Within GGA-PBE, Ba2ZnV2O8 (space group P21/c) is found to have a calculated direct gap Eg^dir of 3.44 eV.
Within r2SCAN+D3, KTP-type TlTiO(PO4) (remark: D3 may have made this false) is found to have a calculated direct gap Eg^dir of 3.03 eV.
SbTeI (space group C2/m, #12) was studied in B3LYP (remark: it relaxed far from the starting structure), where its calculated direct gap Eg^dir equals 2.20 eV.
Within r2SCAN meta-GGA, NH4Cl (space group P-43m, #215) is found to have a calculated direct gap Eg^dir of 5.72 eV.
α-SrSiO3 (space group C2/c) was studied in PBE0, where its calculated direct gap Eg^dir equals 7.22 eV.
half-Heusler YPtSb was studied in PBE0, where its calculated direct gap Eg^dir equals 1.47 eV. Experiment gives it a band gap of 0.16 eV (high-temperature resistivity).
Ca2Ge (space group Pnma, #62) (based on the r2SCAN crystal structure) was studied in G0W0@r2SCAN, plus r2SCAN's shift by spin-orbit coupling, where its calculated direct gap Eg^dir equals 0.95 eV.
Within LC-ωPBE, tetragonal TlS (space group I4/mcm, #140) (after r2SCAN+rVV10 structural relaxation) is found to have a calculated direct gap Eg^dir of 5.65 eV. Experiment gives TlS (α-NaFeO2 type, R-3m) an optical gap of 1.0 eV (normal conditions, approximate, optical absorption).
Within HSE06 hybrid DFT, CoSb3 skutterudite (based on the r2SCAN crystal structure) is found to have a calculated direct gap Eg^dir of 0.79 eV. Experimentally, it has a band gap of 0.04 eV (skutterudite, single crystal, Shubnikov-de Haas).
SrMgF4 (space group P21, #4) was studied in AM05, where its calculated direct gap Eg^dir equals 6.88 eV.
Within revPBE+D3, Cs2CuNbSe4 (space group Fddd) is found to have a calculated direct gap Eg^dir of 2.03 eV.
Within TASK, pyrite-type NiS2 (space group Pa-3) (on the r2SCAN structure) is found to have a calculated direct gap Eg^dir of 0.76 eV.